Simulation summary

When Mg2AsI (space group R3m) (+3% biaxial strain in the (0001) plane) is calculated with HSE06@PBE, the calculated smallest direct gap is 1.424 eV.
When ordered In₀.₅Al₀.₅P (space group #156) is calculated with GW (G0W0 from PBEsol), the calculated smallest direct gap is 2.271 eV. As measured, In0.5Al0.5P (alloy, F-43m) has a smallest direct gap of 2.69 eV (film, 5 K).
We ran DFT-PBE on TiSiO₄ (space group #216) and found that its calculated smallest direct gap is 4.233 eV.
We ran DFT-HSE06 on ordered TlGaS₀.₅Se₁.₅ (space group #156) (at 1.5 gigapascals) (remark: doubtful: the step to a band edge, which was taken from another method's bands, may not hold here) and found that its calculated smallest direct gap is 0.551 eV.
When ordered Sn₀.₇₅Ge₀.₂₅O₂ (space group #65) is calculated with HSE06@PBE, the calculated smallest direct gap is 2.297 eV.
We ran LAK on Sc2InAlN4 (space group Cmmm) and found that its calculated smallest direct gap is 1.578 eV.
When InSc₂Y₃N₆ (space group #10) (uniaxial [100] strain of -0.75%) is calculated with HSEsol, the calculated smallest direct gap is 1.460 eV.
When wurtzite CdS (space group P63mc) is calculated with GW (G0W0 from PBE), the calculated smallest direct gap is 2.233 eV. In the lab, it shows a band gap of 2.44 eV (hexagonal (wurtzite), powder, UV-Vis diffuse reflectance).
When ScGaAl2N4 (space group Pm) (+2.25% uniaxial strain along [010], other dimensions held) is calculated with WC, the calculated smallest direct gap is 2.948 eV.
We ran DFT-PBE on Al₂Ga₃InSb₆ (space group #8) (uniaxial [010] strain of -1.6%) and found that its calculated smallest direct gap is 0.294 eV.
When AlYIn₂N₄ (space group #8) is calculated with GW (G0W0 from PBE), the calculated smallest direct gap is 1.605 eV.
When a two-dimensional structure of SnZnBr₆ is calculated with DFT-r2SCAN, the calculated smallest direct gap is 2.511 eV.